Pb₂MnO₄ (space group P4̄2₁c, #114)
functional: optB86b-vdW
remark: in its own antiferromagnetic order
magnetization M: 0.00 μB per atom

hcp Mg (space group P63/mmc)
functional: HSE
remark: without LO-TO splitting
highest phonon wavenumber at q = 0 (without LO–TO splitting): 260 cm⁻¹
observed: highest zone-centre phonon = 7.23 THz (hcp, 290 K, Γ3+ mode, from force-constant fit to measured phonon data)

lanthanum orthoferrite perovskite (space group Pnma, #62)
functional: vdW-DF-cx
volume: 11.2 Å³/atom
observed: volume = 12.14 Å³/atom (275 K, diffraction)

rock-salt lanthanum monotelluride (space group Fm3̄m, #225)
functional: GGA-PBE
heat of formation: -1.59 eV/atom
observed: formation enthalpy = -279.2 kJ/mol, or -1.447 eV/atom (298 K, Knudsen effusion mass spectrometry)